First-principles data

CHGNet 0.3.0 (machine-learned potential) gives rhombohedral nickel trialuminide in #166 ((0001) biaxial strain, ε = +0.75%) a volume per atom of 14 A^3/atom.
Experiment gives unstrained Ba2ZrO4 (I4/mmm) a = 4.205, c = 13.587 Å (diffraction). GGA-PBE gives Ruddlesden-Popper Ba2ZrO4 (+1.5% [110] uniaxial strain) a cell length a of 4.248 angstrom, a unit-cell parameter c of 13.52 angstrom, a mass density of 5.855 g cm⁻³, a mean distance to the closest neighbouring atom of 2.274 angstrom, a shortest bond length from Zr to its first coordination sphere of 2.123 angstrom and a largest Zr–ligand distance in the first coordination shell of 2.124 angstrom.
CHGNet 0.3.0 (machine-learned potential) gives Fe2Ni in P-3m1 (-3.6% biaxial strain in the (0001) plane) a volume per atom of 11 A^3/atom.
r²SCAN predicts that cubic AgAu2In in #216 (in the unit cell of AgCu2In) has a density of electronic states g(E) within roughly 0.2 eV on either side of the Fermi level of 0.220 states/eV per atom and a Fermi velocity averaged over the Fermi surface of 15.39 10⁵ m/s.
Experiment gives unstrained HfO2 (phase not stated) a density of 10 g/cm³. GGA-PBEsol gives rutile hafnium oxide (+2% [110] uniaxial strain) a cell length a of 4.882 angstrom, a unit-cell parameter c of 3.189 angstrom, a mass density of 9.199 g cm⁻³, a mean distance to the closest neighbouring atom of 2.086 angstrom, a shortest bond length from Hf to its first coordination sphere of 2.079 angstrom and a largest Hf–ligand distance in the first coordination shell of 2.122 angstrom.
GGA-PBEsol predicts that orthorhombic YScAlN3 in #65 has a mass density of 4.836 g cm⁻³, a mean distance to the closest neighbouring atom of 2.101 angstrom, a cell length a of 4.572 angstrom, a length of lattice vector b of 13.34 angstrom, a unit-cell parameter c of 4.567 angstrom and an Al-site bond length averaged over the 6 nearest neighbours of 2.211 angstrom.
PET-MAD-S 1.6 (machine-learned potential) predicts that thortveitite-type cadmium pyroarsenate ((001) biaxial strain, ε∥ = +1.5%, ε⊥ = 0) has an E(ε) − E(0) of 4.295 meV per atom and an average of the two in-plane principal stresses (tension taken as positive) of 3.240 GPa.
r²SCAN gives cubic Ti5SiN8 in #216 ((001) biaxial strain, ε = -1%) a directional harmonic mean hole mass ⟨1/mh*⟩⁻¹ of 0.687 m0, an E(ε) − E(0) of 2.988 meV per atom and an average of the two in-plane principal stresses (tension taken as positive) of -4.390 GPa.
rev-vdW-DF2 gives monoclinic GaB3N3As in #8 (at 4 gigapascals) (remark: doubtful: the gap is so narrow that the bands may be inverted) a directional harmonic mean hole mass ⟨1/mh*⟩⁻¹ of 0.388 m0.
HSEsol predicts that P2OTe2 in P4/nmm has a calculated energy gap of 0.0 eV.
PET-OMat-S (machine-learned potential) gives rhombohedral ZnSiSb2 in #160 a volume per atom of 29 A^3/atom.
SevenNet-l3i5 (machine-learned potential) gives tetragonal Ba2PbSnO6 in #123 a Voigt–Reuss–Hill shear modulus of 71.58 GPa, an isotropic Young's modulus in the Voigt–Reuss–Hill (VRH) scheme of 178.0 GPa, a C11 of 222.1 GPa, a C12 of 62.67 GPa, a C13 of 62.95 GPa and a C33 of 220.5 GPa.